First-principles data

compound & space group & case & experimental value & method & volume [Å³/atom] \\
\hline
ordered Cd0.2Hg0.6Zn0.2Se & Imm2 & at p = 2 GPa & - & r2SCAN+SOC & 27 \\
InGaS2Se & Cm & +0.75% biaxial strain parallel to (001) & - & r2SCAN meta-GGA & 25 \\
Nb2MoPd & P4/mmm & - & - & HSE06 hybrid DFT & 16 \\
SrZn4Pd & P-6m2 & - & - & HSE06 hybrid DFT & 19 \\
Ca2HfZrP4 & P2/m & - & - & PET-OMat-S (machine-learned potential) & 21 \\
KH4WNS4 & I-4 & - & - & optPBE-vdW & 20 \\
ramsdellite titanium dioxide & Pnma & at p = 5 GPa & TiO2 (Pnma) at ambient pressure: volume = 11.43 Å³/atom (diffraction) & HSE06 hybrid DFT & 11 \\
ordered MgS0.5Se0.5 & P-4m2 & under uniaxial strain of -2.4% in the [001] direction & - & DFT (PBEsol) & 24 \\
Ca4OS3 & Pmn21 & - & - & DFT (PBEsol) & 24 \\
ordered Ge0.125Si0.875 & P-4m2 & +3% biaxial strain parallel to (001) & - & Tersoff (force field) & 21 \\
Na4HgP2 & R-3m & - & volume = 26.32 Å³/atom (diffraction) & DFT-LDA & 25 \\
CrAu2 & Fmmm & - & - & r2SCAN meta-GGA & 17 \\